When wurtzite lithium bromide is calculated with DFT-HSE06, the calculated least direct gap is 6.22 eV. In experiments on LiBr (Fm-3m), the optical gap is 7.2 eV (lowest absorption peak).
We ran DFT-HSE06 on SiTeSe [I2$_1$2$_1$2$_1$] and found that its calculated least direct gap is 2.01 eV.